NaMgAl(CN2)F4 [Pnma] by DD-r2SCANH → computed band gap 8.4 eV
CdICl [Pna2$_{1}$] by r2SCAN → computed band gap 3.0 eV
AgScOBr [Pmmn] by r2SCAN+rVV10 → computed band gap 0.0 eV
KCuMnSe$_{2}$ [I$\bar{4}$m2] by HSE06 → computed band gap 2.6 eV
Cd$_{3}$TeO$_{6}$ [R3] by DD-r2SCANH with spin-orbit coupling → computed band gap 3.2 eV
ZrSnN$_{2}$ [R3m] by DD-r2SCANH with spin-orbit coupling → computed band gap 1.8 eV
HCN [Imm2] by r2SCAN+D4 → computed band gap 6.9 eV
RaCaPb₂F₈ [P4/mmm, tetragonal] by HSE06 → computed band gap 5.5 eV
CuZnTeI [I2$_{1}$2$_{1}$2$_{1}$] by HSE06 → computed band gap 2.1 eV
Sn3IrBO3 [R3] by HSE06 → computed band gap 1.9 eV
Cs$_{2}$HfCl$_{4}$F$_{2}$ [C2/m] by r2SCAN+rVV10 → computed band gap 4.8 eV
BaAg$_{2}$CuTe$_{3}$ [P4/nmm] by r2SCAN → computed band gap 0.0 eV
BiPaO$_{4}$ [P4/nmm] by HSE06 → computed band gap 3.3 eV
MnCl3 [Cc] by HSE06 → computed band gap 1.7 eV
AlRhO$_{3}$ [R3m] by HSE06 → computed band gap 3.8 eV
LuPd$_{2}$Pt [P4/mmm] by r2SCAN → computed band gap 0.0 eV
LiSbS$_{2}$ [Cc] by HSE06 → computed band gap 1.1 eV
ordered Sn$_{0.5}$Ge$_{0.5}$Te [R$\bar{3}$m] by HSE06+D3 → computed band gap 0.2 eV
AuAsTe [Pca21] by r2SCAN → computed band gap 0.8 eV
CsGeI3 [R3m] by HSE06 → computed band gap 1.0 eV [measured: band gap 1.6 eV]
LiMgGa [P$\bar{6}$2m] by r2SCAN → computed band gap 0.0 eV
NaI [R$\bar{3}$m] by DD-RSH-CAM with spin-orbit coupling → computed band gap 5.8 eV [measured: NaI (Fm-3m): band gap 5.9 eV (300 K, Tl-activated scintillator)]
K2TiSi3O9 [P63/m] by HSE06 → computed band gap 5.2 eV
KTeS [I$\bar{4}$2d] by HSE06 → computed band gap 1.6 eV